Simulation summary

With OFR2, we obtain for MgNi2Al [Fm-3m] an average volume per atom of 12.4 Å³ per atom.
Calculations on MoB2 [P63/mmc] (on the lattice of CrB2) with HSE06 yield an average DOS within approximately ±0.4 eV of the Fermi level of 0.163 states/eV per atom.
With PET-MAD-S 1.6+D3(BJ) (machine-learned potential), we obtain for K2S2O5 [P21/m, no. 11] an average volume per atom of 17.0 Å³ per atom. As measured, it has a volume of 17.50 Å³/atom (diffraction).
With HSE06, we obtain for A15 Nb3Sn ([111] axis strained uniaxially by -2%) an average DOS within approximately ±0.2 eV of the Fermi level of 1.033 states/eV per atom and an axial stress under uniaxial loading (tensile positive) of 0.088 GPa.
With r2SCAN, we obtain for Ga5PAs4 [I-4m2, no. 119] (ε_biax = +0.8% in the (001) plane) a lowest Γ-point phonon frequency excluding acoustic modes (imaginary reported as negative) of 65.35 cm^-1.
With optPBE-vdW, we obtain for Ta2Nb2C3 [R3m, no. 160] an average volume per atom of 12.6 Å³ per atom.
Calculations on Ca4Mg2SSe5 [C2/m, no. 12] with G0W0+BSE yield a BSE refractive index at 589 nm of 2.350.
Calculations on Cr2Se3 [R-3c, no. 167] with r2SCAN yield a ρ of 5.649 g/cm^3, an average nearest-neighbor distance of 2.520 Å, an a of 6.369 Å, a lattice constant c of 17.12 Å and an average nearest-neighbor distance at the 4-coordinate Se site of 2.538 Å. As measured, Cr2Se3 (M (monoclinic, I2/m), C2/m) has a density of 5.84 g/cm³ (X-ray density).
With HSE06, we obtain for PbMgSSe [C2/m, no. 12] a ρ of 4.909 g/cm^3, an average nearest-neighbor distance of 2.584 Å, an a of 14.93 Å, a unit-cell edge length b of 4.237 Å, a lattice constant c of 9.025 Å and a ∠(a, c) of the conventional cell of 125.7 °.
With r2SCAN, we obtain for NiWO4 [P2/c, no. 13] (ε_biax = -3% in the (100) plane) (remark: not the ground state; without LO-TO splitting) a maximum zone-center phonon frequency (no LO-TO splitting) of 885 cm^-1. In experiments on unstrained NiWO4 (monoclinic wolframite, P2/c), the highest zone-centre phonon is 892 cm⁻¹ (single crystal, 300 K, polarized Raman scattering).
With LDA, we obtain for PtPdNi2Si2 [P4mm, no. 99] an average DOS within approximately ±0.2 eV of the Fermi level of 0.147 states/eV per atom.
Calculations on CoAs2 [P21/c] (-0.5% uniaxial strain along [010]) with PBEsol yield an E_strained − E_unstrained of 0.392 meV per atom and an axial stress under uniaxial loading (tensile positive) of -1.681 GPa.